Calculated properties

AlGa3SbAs3 in R3m; DFT-PBE; formation energy: -0.31 eV atom⁻¹
Ru (ruthenium), (10-10)-oriented film, ~9 Å thick, outermost Ru replaced by Ni; DFT-PBE; electron work function: 4.94 eV
monoclinic BaC2N2S2 in C2/c, neutral V_{N} center, 28-atom simulation cell; HSE06@PBE; calculated widest gap in the density of states around EF: 2.380 eV; calculated electronic gap between occupied and empty levels: 1.395 eV; net magnetic moment of the simulation cell (spin only): 1 Bohr magnetons; highest spin moment of any atom: 0.200 Bohr magnetons
TaMoS2Se2 in P3m1, Sb substituting for Se (next to 3 Mo), 1 in 8; DFT (LDA) (remark: doubtful); DOS within ~0.4 eV of EF: 0.525 states/eV per atom
L12 Fe3Ga, Zn_{Ga} center, 25% Zn doping; AM05; DOS within ~0.4 eV of EF: 0.665 states/eV per atom; spin polarization ratio near the Fermi energy: -27.85 %; net magnetic moment of the simulation cell (spin only): 27.9 Bohr magnetons; highest spin moment of any atom: 2.358 Bohr magnetons
monoclinic GaAlS3 in C2/m, (001) slab, 6.9 Å slab; DFT-PBE; avg. NN distance rNN: 2.271 Å; separation of the film's two opposite outermost atomic planes: 5.571 Å; minimum atomic pair distance r_min: 2.248 Å
brookite (titanium dioxide); SevenNet-l3i5 (machine-learned potential); formation energy: -3.03 eV atom⁻¹; vs expt.: formation enthalpy = -941.8 kJ/mol (brookite, 298 K)
rhombohedral Li2BiNbO6 in R-3, (11-20) slab, 5.3 Å slab; HSE06@PBE; calculated Eg (direct): 2.603 eV
Zr2InN MAX phase, Hf_{Zr} center, on 1 of 16 sublattice sites; DFT-r2SCAN; ΔE_sub: 0.12 eV
rock-salt yttrium monosulfide, (001) slab, 21.8 Å slab; PET-OMat-S (machine-learned potential); surface energy: 0.45 J/m2
BiSbSe3 in R3m, sheet, 3 layers; DFT-HSE06; calculated band gap: 0.54 eV
CaBe2Ge2 in P4/nmm, neutral Ge vacancy (5-fold site), 30-atom cell; PBE+D3; DOS within ~0.4 eV of EF: 0.166 states/eV per atom
zinc-blende aluminum arsenide, (110) slab, 16.1 Å slab; PBE+D3 (remark: doubtful: it includes the strain energy of another functional's geometry); surface energy: 0.90 J/m2
pyrite-type iridium disulfide; DFT-PBEsol; formation energy: -0.44 eV atom⁻¹; vs expt.: IrS2 (Pnma): formation enthalpy = -33 kcal/mol, or -0.477 eV/atom (298 K)
orthorhombic ordered Mg0.5Zn0.5O in Ima2, neutral V_{O} center (next to 1 Mg and 3 Zn), 32-atom simulation cell; DFT-PBEsol; average nearest-neighbor outward relaxation at the defect site: -0.130 Å; maximum displacement of a host atom from its unrelaxed position: 0.256 Å
trigonal ordered W0.25Mo0.75S0.75Se1.25 in P3m1, P_{S} center (site 2 of 3), on 1 of 9 sublattice sites; r²SCAN+D3(BJ); lattice parameter a: 3.258 Å; cell length c: 25.28 Å; ⟨dNN⟩ (dopant site, 3-fold coordination): 2.403 Å; volume change per atom: -0.526 %
Co2Cu2Al in I4/mmm; DFT-PBEsol; DOS within ~0.2 eV of EF: 1.090 states/eV per atom; spin polarization ratio near the Fermi energy: -66.87 %; highest spin moment of any atom: 0.703 Bohr magnetons
tetragonal TiNiSi2 in P4/mmm, neutral Si_{Ti} center, 32-atom simulation cell; DFT-PBE; DOS within ~0.4 eV of EF: 0.498 states/eV per atom
cubic GeSb (germanium antimonide) in Fm-3m, (001) slab, 8.6 Å slab; PET-OMat-S (machine-learned potential); surface energy: 0.29 J/m2
ZnHg3Cd4Te8 in C2; DFT-PBEsol; Zn–neighbour distance averaged over the 4 closest atoms: 2.657 Å; Hg–neighbour distance averaged over the 4 closest atoms: 2.813 Å
tetragonal C (carbon) in I41/amd, O_{C} center, -1% (001) epitaxial strain, dopant fraction 1/32; SCAN; calculated widest gap in the density of states around EF: 1.840 eV; calculated electronic gap between occupied and empty levels: 1.010 eV; vs expt.: undoped C (diamond, Fd-3m): band gap = 5.5 eV
rhombohedral Mo6SnS8 in R-3; DFT-PBE; lattice parameter a: 9.263 Å; cell length c: 11.45 Å; vs expt.: a = 9.174, c = 11.367 Å (powder, diffraction)
cubic TiSiO4 (titanium orthosilicate) in F-43m, Bi_{Si} center, on 1 of 4 sublattice sites; AM05; net magnetic moment of the simulation cell (spin only): 1 Bohr magnetons; highest spin moment of any atom: 0.164 Bohr magnetons
orthorhombic ordered Ga0.5Al0.5As in C222, neutral V_{As} center (site 2 of 2), 24-atom simulation cell; DFT-PBE; calculated widest gap in the density of states around EF: 0.418 eV; calculated electronic gap between occupied and empty levels: 0.000 eV
ordered ZrTe0.25S0.75Se, two-dimensional structure; RPBE (remark: doubtful); EA: 5.06 eV
orthorhombic Ta2VC3 in Immm, (010) slab, 4.4 Å slab; DFT-PBE (remark: doubtful); DOS within ~0.2 eV of EF: 0.395 states/eV per atom
tetragonal Cu2As in P4/nmm, (100) slab, 5.6 Å slab; r²SCAN+rVV10; electron work function: 4.88 eV
monoclinic PtAu3 in C2/m, (010) slab, 8.5 Å slab; RPBE; electron work function: 4.71 eV
orthorhombic CoPd in Pmmn, (100) slab, 9.2 Å slab; DFT (LDA) (remark: doubtful: it includes the strain energy of another functional's geometry); surface energy: 2.54 J/m2
trigonal SnSi2 in P3m1, neutral V_{Si} center (next to 1 Si and 3 Sn), 24-atom simulation cell; DFT-HSE06 (remark: doubtful: the step to a band edge, which was taken from another method's bands, may not hold here); calculated electronic gap between occupied and empty levels: 0.000 eV
SiSn in F-43m; DFT-r2SCAN; mean atomic volume: 27.2 A^3/atom
CaZnCr4S8 in F-43m; DFT-PBE; formation energy: -0.87 eV atom⁻¹